Benchmark for Na2Mg2(C2O4)3·2H2O (P21/c)

Volume. Calculations give 10.83 Å³/atom with r2SCAN+rVV10. In the lab it is 11.31 Å³/atom (290 K, diffraction).